Calculated properties

formula  space group  system  theory  remark  result  experiment
GeSSe  -  two-dimensional structure, fixed SnSSe cell  r²SCAN  doubtful  E$_{vac}$ − E$_{VBM}$ 7.04 eV  -
orthorhombic Cd$_4$PbSe$_5$  Imm2, #44  -  WC  -  calculated minimum vertical band gap 1.357 eV  -
trigonal PdCo$_2$Si$_6$  P-3m1, #164  -  MACE-MPA-0 (machine-learned potential)  without LO-TO splitting  ω$_{max}$(Γ) 369 1/cm  -
Pb2CdBr6  P3m1  -  rev-vdW-DF2  -  Voigt–Reuss–Hill shear modulus 6.90 GPa; Young's modulus (Voigt–Reuss–Hill average) 18.16 GPa; stiffness matrix element C11 30.94 GPa; stiffness matrix element C12 16.03 GPa; stiffness matrix element C13 10.44 GPa  -
rhombohedral Fe$_2$BiMnO$_6$  R3, #146  -  GGA-PBEsol  not the ground state  net magnetization 1.20 μB per atom  -
monoclinic Ir$_3$Mn$_3$La$_2$Ge$_4$  P2/m, #10  +0.75% equibiaxial strain in (001)  GGA-PBE  -  mean density of states in a window of roughly ±0.4 eV centred on E$_F$ 0.598 states/eV per atom; spin polarization near E$_F$ -33.38 %; maximum site-projected spin moment 3.064 μ_B  -
cubic FeCa$_2$H$_6$  Fm-3m, #225  fixed Ca$_2$OsH$_6$ cell  GGA-PBE  -  Voigt–Reuss–Hill shear modulus 35.30 GPa; Young's modulus (Voigt–Reuss–Hill average) 82.16 GPa; stiffness matrix element C11 105.6 GPa; stiffness matrix element C12 8.30 GPa; stiffness matrix element C44 28.42 GPa  -
CsNiAlF6  Imma  -  r²SCAN  -  maximum site-projected spin moment 1.770 μ_B  -
monoclinic Ga$_6$P$_4$SbAs  Cm, #8  -  HSE06@PBE  -  calculated minimum vertical band gap 1.528 eV  -
ZnGeN2  Pna21  on the lattice of ZnSiN2  HSE06@PBE  -  calculated minimum vertical band gap 3.758 eV  unstrained ZnGeN2 (Pna21): band gap = 3.2 eV (powder, diffuse reflectance at room temperature)
CoNa2GeO4  P-3m1  -  PET-OMat-S (machine-learned potential)  without LO-TO splitting  ω$_{max}$(Γ) 575 1/cm  -
GeO2  P6222  on the lattice of TiO2  GGA-PBEsol  -  total (electronic + ionic) dielectric constant 7.0  unstrained GeO2 (P42/mnm): static permittivity = 14.5 (single crystal, in the basal plane, infrared reflectance)